First-principles data

Na<sub>5</sub>CuO<sub>2</sub>Te (P4/mmm, #123); DFT (PBEsol) (remark: without LO-TO splitting); ω<sub>max</sub>(Γ): 643 cm⁻¹
AgYSn2 (P4/mmm); DFT (r2SCAN) (remark: without LO-TO splitting); ω<sub>max</sub>(Γ): 187 cm⁻¹
Mg2SiO4 (I-42d); r²SCAN+D3(BJ)-ATM (remark: without LO-TO splitting); ω<sub>max</sub>(Γ): 958 cm⁻¹ [experiment: Mg2SiO4 (spinel, Fd-3m): highest zone-centre phonon 837 cm⁻¹ (powder, micro-Raman)]
K2Ag2ThS4 (C2/m), -1.6% uniaxial strain along [100]; DFT (PBEsol) (remark: without LO-TO splitting); ω<sub>max</sub>(Γ): 286 cm⁻¹
Pb<sub>2</sub>AlTaO<sub>6</sub> (Fm-3m, #225), pressurized to 1.5 GPa; GAM (remark: without LO-TO splitting); ω<sub>max</sub>(Γ): 774 cm⁻¹
Ru<sub>2</sub>Co<sub>2</sub>Ni (P2/m, #10), -1% (001) biaxial strain; DFT (PBEsol) (remark: without LO-TO splitting); ω<sub>max</sub>(Γ): 282 cm⁻¹
ScZnGa2 (R-3m); DFT (PBEsol) (remark: without LO-TO splitting); ω<sub>max</sub>(Γ): 239 cm⁻¹
Be<sub>2</sub>Zn<sub>3</sub>S<sub>2</sub>Se<sub>3</sub> (R3m, #160); PET-OMat-S (machine-learned potential) (remark: without LO-TO splitting); ω<sub>max</sub>(Γ): 586 cm⁻¹
Mo4CoSi (I422); DFT (PBEsol) (remark: without LO-TO splitting); ω<sub>max</sub>(Γ): 444 cm⁻¹
TaNbCo<sub>3</sub>Cu (R3m, #160), (0001) in-plane biaxial strain of +3%, no out-of-plane cell relaxation; hybrid DFT (HSE06) (remark: without LO-TO splitting); ω<sub>max</sub>(Γ): 381 cm⁻¹
CdIn<sub>2</sub>GeSbAs<sub>3</sub> (Cm, #8), uniaxially strained by -1.5% along [010]; DFT (PBEsol) (remark: without LO-TO splitting); ω<sub>max</sub>(Γ): 249 cm⁻¹
LaPd<sub>2</sub>SbAs (Cmcm, #63); PET-OMat-S (machine-learned potential) (remark: without LO-TO splitting); ω<sub>max</sub>(Γ): 212 cm⁻¹
delafossite PdCoO<sub>2</sub> (R-3m, #166), under uniaxial strain of +1.5% in the [1-100] direction, other dimensions fixed; DFT (PBEsol) (remark: without LO-TO splitting); ω<sub>max</sub>(Γ): 676 cm⁻¹ [experiment: unstrained PdCoO2 (delafossite, R-3m): highest zone-centre phonon 730 cm⁻¹ (single crystal)]
BaTiIrGa (F-43m, #216); DFT (r2SCAN) (remark: without LO-TO splitting); ω<sub>max</sub>(Γ): 177 cm⁻¹
AlHf<sub>4</sub>N<sub>4</sub> (I4/m, #87), pressurized to 4 GPa; MACE-MPA-0 (machine-learned potential) (remark: without LO-TO splitting); ω<sub>max</sub>(Γ): 467 cm⁻¹
Ti<sub>3</sub>C<sub>2</sub>N (I4/mmm, #139); DFT (PBEsol) (remark: without LO-TO splitting); ω<sub>max</sub>(Γ): 654 cm⁻¹